LaCoIr (space group Imma, #74), at a pressure of 10 GPa by MACE-MPA-0 (machine-learned potential) -> mean atomic volume 16.8 A^3/atom
MgAg2TeSe4 (space group P2/m, #10) by PET-OMAD-S (machine-learned potential) -> mean atomic volume 21.6 A^3/atom
Sr2FeZnO6 (space group Fm-3m), at 3 GPa by DFT (PBEsol) -> mean atomic volume 11.3 A^3/atom
In5AgCu (space group I4mm, #107) by r2SCAN meta-GGA -> mean atomic volume 21.9 A^3/atom
Sc2NaInSe4 (space group P2/m, #10) by SG4 -> mean atomic volume 23.4 A^3/atom
Ge5Si8C (space group R3m, #160), -3% (0001) biaxial strain by GFN1-xTB (tight binding) -> mean atomic volume 20.3 A^3/atom
Ta8Sn (space group I4/mmm, #139) by PET-OMat-S (machine-learned potential) -> mean atomic volume 18.7 A^3/atom
Li2PbSnS2Se2 (space group P2, #3), +1.5% (001) biaxial strain by r2SCAN meta-GGA -> mean atomic volume 24.5 A^3/atom
CsCl-type AgLi (space group Pm-3m, #221) by DFT (PBEsol) -> mean atomic volume 15.0 A^3/atom; vs expt.: volume = 15.90 Å³/atom (diffraction)
PtTe2 (space group P-3m1), +2% biaxial strain in the (0001) plane by DFT (PBEsol) -> mean atomic volume 24.5 A^3/atom; vs expt.: unstrained PtTe2 (P-3m1): volume = 24.43 Å³/atom (diffraction)
In7GaTe3Se5 (space group P3m1), at 1.5 GPa by rev-vdW-DF2 -> mean atomic volume 30.1 A^3/atom
HfZrMo4O16 (space group C2), at 5 GPa by SevenNet-0 (machine-learned potential) -> mean atomic volume 12.9 A^3/atom
Cu2HgSiS2TeSe (space group P1), -4.5% biaxial strain in the (001) plane by PET-OMAD-S (machine-learned potential) -> mean atomic volume 20.8 A^3/atom
Ge4SiC (space group P3m1, #156), at a pressure of 15 GPa by r2SCAN meta-GGA -> mean atomic volume 16.2 A^3/atom
Y6Ru4ZnCd (space group P4/mmm, #123), at a pressure of 1 GPa by PET-MAD-S 1.6 (machine-learned potential) -> mean atomic volume 20.8 A^3/atom
Mn4PdAl5 (space group P4/mmm, #123) by DFT (PBEsol) -> mean atomic volume 13.0 A^3/atom
silicon(IV) oxide (SiO2) (space group P1, #1) by non-SCC DFTB (tight binding) -> mean atomic volume 16.2 A^3/atom; vs expt.: volume = 14.74 Å³/atom (diffraction)
Ag3Ga2 (space group C2/m) by r2SCAN meta-GGA -> mean atomic volume 18.1 A^3/atom
titanium monosilicide (TiSi) (space group Cmmm, #65), [001] axis strained uniaxially by +0.5% by MACE-MPA-0 (machine-learned potential) -> mean atomic volume 14.4 A^3/atom
Cr2Te2ClI (space group Pmm2, #25) by rev-vdW-DF2 -> mean atomic volume 26.9 A^3/atom
Cu2CdGeSe2Te2 (space group Fmm2) by r2SCAN meta-GGA -> mean atomic volume 25.8 A^3/atom
BaTaAs2 (space group P6_3/mmc, #194) by SevenNet-l3i5 (machine-learned potential) -> mean atomic volume 25.5 A^3/atom
Fe3Zn (space group I4/mmm, #139) by optPBE-vdW -> mean atomic volume 12.2 A^3/atom
Ni4Sn3Sb (space group C2/c, #15) by r2SCAN meta-GGA -> mean atomic volume 17.0 A^3/atom
BST 50/50 (BaSrTi2O6) (space group Fm-3m, #225) by SevenNet-l3i5 (machine-learned potential) -> mean atomic volume 12.7 A^3/atom
Hf2Ti4PtSb (space group Pm) by SG4 -> mean atomic volume 17.5 A^3/atom
B5P2AsSb2 (space group R3m) by PET-MAD-S 1.6 (machine-learned potential) -> mean atomic volume 14.6 A^3/atom
SnSi5 (space group P3m1, #156) by DFT (PBEsol) -> mean atomic volume 22.1 A^3/atom
SnZrO3 (space group Amm2, #38), +1% (010) biaxial strain by r2SCAN meta-GGA -> mean atomic volume 14.7 A^3/atom
Mg2Cu (space group P4/mmm, #123) by PET-OMat-S (machine-learned potential) -> mean atomic volume 20.0 A^3/atom; vs expt.: Mg2Cu (Fddd): volume = 18.22 Å³/atom (diffraction)
SnGe5SeTe5 (space group Cm, #8), [001] axis strained uniaxially by -1.5% by r2SCAN meta-GGA -> mean atomic volume 28.1 A^3/atom
CoPd2 (space group Cmcm, #63) by DFT (PBEsol) -> mean atomic volume 13.4 A^3/atom